We ran r2SCAN on Ba2Zn(PO4)2 in P21/c, No. 14 and found that its compression modulus is 69 GPa.
When TbPt2In in P63/mmc, No. 194 is calculated with r2SCAN, the elastic shear modulus is 42 GPa and the tensile modulus is 114 GPa.
When a Zr2ZnAs(100) slab in P21/m, No. 11 is calculated with r2SCAN, the surface energy per unit area is 1.3 J/m2.
When Y2Ti3O9 in Pnma, No. 62 is calculated with a search for hops corrected in HSE06 (with a learned potential, which alone relaxed some or all structures), the copper interstitial migration energy along the most favorable pathway (HSE06) is 3.793 eV.
We ran r2SCAN+rVV10 on BaMg2Pt in Cmcm, No. 63 and found that its magnetic moment per atom is 0.0 Bohr magnetons per atom.
When Li4FeW2SbO12 in P1, No. 1 is calculated with r2SCAN+U, the largest atom-resolved magnetic moment is 3.96 μ_B, the saturation magnetic polarisation Js is 0.00 T and the energy of the lowest non-ferromagnetic order relative to the ferromagnetic state is -19 meV per magnetic atom.
We ran DD-RSH-CAM with spin-orbit coupling on zirconium triselenide in P21/m, No. 11 and found that its theoretical minimum direct energy gap less the fundamental gap with the dielectric-dependent range-separated hybrid DD-RSH-CAM is 0.36 eV.
We ran HSE06+D3 on SbSiTe3 in R-3, No. 148 and found that its heat of formation is -0.1 eV atom⁻¹.
We ran PBEsol on zirconium silicon sulfide in P4/nmm, No. 129 and found that its V/N is 17 Å3/atom. Measurements on ZrSiS (P4/nmm) find a volume of 16.86 Å³/atom (diffraction).
We ran r2SCAN on a Hf4AuC2N(01-18) slab in R-3m, No. 166 and found that its E_vac − EF is 3.4 eV.
When Cu7AsS6 in P213, No. 198 is calculated with r2SCAN, the V/N is 17 Å3/atom.
When the (010) surface of Mg8Hg3RuS12 in P1 is calculated with r2SCAN, the surface energy per unit area is 0.6 J/m2.
We ran r2SCAN on Ti2As in I4/mmm, No. 139 and found that its V/N is 16 Å3/atom.
We ran r2SCAN on Li2In2SiS6 in Cc, No. 9 and found that its heat of formation is -1.0 eV atom⁻¹.
When ordered inverse spinel magnesium indium oxide in P4122, No. 91 is calculated with r2SCAN, the V/N is 12 Å3/atom.
When Ba2Sb2O7 in Imma, No. 74 is calculated with HSE06, the V/N is 15 Å3/atom.
When the (100) surface plane of Ba(AsF6)(BF4) in Pnma, No. 62 is calculated with r2SCAN, the ionization energy is 10.3 eV.
We ran r2SCAN on a HgBeS2(110) slab in I-42d, No. 122 (remark: on (110), nearest to Hg and S) and found that its r²SCAN barrier height Eb for dissociative chemisorption of gaseous H2 is 0.826 eV, its r2SCAN final-state (FS) energy of H2 split into neighbouring adsorbates is 0.13 eV and its ETS for H2 dissociation in r2SCAN is 0.83 eV.
When half-Heusler TiPdSn is calculated with r2SCAN (remark: another defect is cheaper), the lowest antisite pair formation energy is 3.53 eV.
When AgIn2AsS2 in I-4m2, No. 119 is calculated with r2SCAN, the V/N is 26 Å3/atom.
We ran r2SCAN on a Fe8Co2Si(310) slab in C2/m, No. 12 and found that its E_vac − EF is 4.0 eV.
We ran r2SCAN on a Cr2Ir(311) slab in Fd-3m, No. 227 (no spin) and found that its E_vac − EF is 4.6 eV.
We ran HSE06 on Ba3GeO in Pnma and found that its theoretical smallest direct band-gap energy Eg,dir is 0.64 eV, its theoretical Eg (with SOC) is 0.63 eV, its volumetric mass density is 5.35 g/cm3 and its formation energy ΔEcp relative to the most competing phases is -24 meV atom⁻¹. In experiments on it, the optical gap is 0.58 eV (at an unstated temperature, by diffuse reflectance, on a polycrystal).
When YZrGa in P63/mmc, No. 194 is calculated with r2SCAN, the heat of formation is -0.4 eV atom⁻¹.